DFT results

Within GGA-PBEsol, V2Ni8AlGa (P-1) (remark: doubtful: it relaxed to a cell whose proportions differ from the given one's by over 8%) is found to have a heat of formation of -0.31 eV/atom. AsNF2 (Cmc21) was studied in PBEsol+D3(BJ), where its heat of formation equals -0.89 eV/atom. Within HSE, monoclinic W₂HfTiSi₂Ge₆ (C2, #5) (remark: doubtful: it includes the strain energy of another functional's geometry) is found to have a heat of formation of -0.18 eV/atom. tetragonal Ca₅Ag₄Zn (P4/mmm, #123) was studied in r²SCAN+rVV10, where its heat of formation equals -0.25 eV/atom. Within OFR2, tetragonal MgAgSn (I4/mmm, #139) (remark: doubtful: it includes the strain energy of another functional's geometry) is found to have a heat of formation of -0.08 eV/atom. cubic GeC₂N₄ (Pn3̄m, #224) was studied in r²SCAN (remark: doubtful: two programs disagree under PBEsol), where its heat of formation equals 0.20 eV/atom. Within HSE, hexagonal Ni₅Cu (P6̄m2, #187) (remark: doubtful: it includes the strain energy of another functional's geometry) is found to have a heat of formation of -0.02 eV/atom. rhombohedral SrNiAl₂ (R3m, #160) was studied in GGA-PBEsol, where its heat of formation equals -0.34 eV/atom. Within vdW-DF-cx, monoclinic OsRuP₄ (P2/m, #10) (remark: doubtful: it includes the strain energy of another functional's geometry) is found to have a heat of formation of -0.60 eV/atom. Within MACE-MPA-0+D3(BJ) (machine-learned potential), triclinic Cd₂Hg₄Se₅S (P1, #1) is found to have a heat of formation of -0.32 eV/atom. hexagonal Ti₆Bi₂P (P6̄2m, #189) was studied in HSE (remark: doubtful: it includes the strain energy of another functional's geometry), where its heat of formation equals -0.59 eV/atom. orthorhombic Nb₂MoAl (Ama2, #40) was studied in r²SCAN, where its heat of formation equals -0.24 eV/atom. Within MACE-MPA-0+D3(BJ) (machine-learned potential), LaS2 (Immm) is found to have a heat of formation of -1.97 eV/atom. When LaS2 (phase not stated) is measured, the formation enthalpy is -156.7 kcal/mol (298 K). La3Zn2 (I4/mmm) was studied in r²SCAN, where its heat of formation equals -0.27 eV/atom. tetragonal CaCo₂N₂ (I4/mcm, #140) was studied in r²SCAN, where its heat of formation equals -0.31 eV/atom. monoclinic ordered Rb₀.₄Na₀.₆Br (C2/m, #12) was studied in DFT-LDA (remark: doubtful: it includes the strain energy of another functional's geometry), where its heat of formation equals -1.97 eV/atom. Within rVV10, a sheet of SiBiTe3 (P-31m) (1 layer) is found to have a heat of formation of -0.06 eV/atom. Within r²SCAN, SrCuBiS3 (P21/m) is found to have a heat of formation of -1.06 eV/atom. Within PET-OMat-S (machine-learned potential), Pd2NiTe4 (C2/m) is found to have a heat of formation of -0.31 eV/atom. orthorhombic CaTiN₂ (Pmmn, #59) was studied in r²SCAN+rVV10, where its heat of formation equals -1.70 eV/atom. tetragonal Zr₂PtSi₂ (P4/mbm, #127) was studied in HSE (remark: doubtful: it includes the strain energy of another functional's geometry), where its heat of formation equals -1.16 eV/atom. A two-dimensional crystal of monoclinic uranyl metaborate (C2/c, #15) (1L nanosheet) was studied in MACE-MPA-0+D3(BJ) (machine-learned potential), where its heat of formation equals -2.78 eV/atom. Within r²SCAN, tetragonal BaAg₂SiSe₄ (I4̄2m, #121) is found to have a heat of formation of -0.93 eV/atom. orthorhombic BaLaCuS₃ (Cmcm, #63) was studied in GGA-PBEsol, where its heat of formation equals -1.77 eV/atom. Within r²SCAN+D3(BJ), InAl4AsP4 (Imm2) (remark: doubtful: it includes the strain energy of another functional's geometry) is found to have a heat of formation of -0.63 eV/atom. Within r²SCAN, Mg4Zn3O7 (R3m) is found to have a heat of formation of -2.40 eV/atom. Within GGA-PBEsol, monoclinic Cd₂Mg₃ZnO₆ (Cm, #8) is found to have a heat of formation of -1.93 eV/atom. Within OFR2, Mg5Bi (P-62m) (remark: doubtful: it includes the strain energy of another functional's geometry) is found to have a heat of formation of 0.00 eV/atom. monoclinic InMnI₃ (C2/m, #12) was studied in GGA-PBEsol (remark: not the ground state), where its heat of formation equals -0.51 eV/atom. Within WC, tetragonal magnesium telluride (P4₂/mnm, #136) (remark: doubtful: it includes the strain energy of another functional's geometry) is found to have a heat of formation of -0.80 eV/atom. In experiments on MgTe (P63mc), the formation enthalpy is -208 kJ/mol (powder, tabulated experimental enthalpy). cubic Ti₂Ni (Fd3̄m, #227) was studied in HSE, where its heat of formation equals -0.29 eV/atom. Experiment gives it a formation enthalpy of -83.68 kJ/mol (298 K). Within r²SCAN+SOC, hexagonal ScAgGe (P6̄2m, #189) is found to have a heat of formation of -0.62 eV/atom.